First-principles data

ordered MnGa0.5Al0.5 [Pmmm], ferromagnetic (100) planes stacked antiferromagnetically; DFT-LDA; electronic density of states near the Fermi level (within about 0.4 eV) 0.915 states/eV per atom; maximum local spin moment 2.821 μB
rutile GeO2, (001) biaxial strain, ε = -1%; LAK; calculated band-gap energy 2.5 eV [experiment: unstrained GeO2 (rutile, P42/mnm): band gap = 4.68 eV (10 K, optical absorption)]
Na3V2NiO6 [P-1]; r²SCAN; total magnetic moment per atom 0.0 μ_B/atom
KCuCl2 [P4/mmm]; PET-OMat-S (machine-learned potential); E_form -1.0 eV atom⁻¹